Computed values

hexagonal Gd2O3 [P-3m1] by rigid-ion Morse (force field) → volume 14.9 A^3/atom [measured: Gd2O3 (Ia-3): volume = 15.80 Å³/atom (293 K, diffraction)]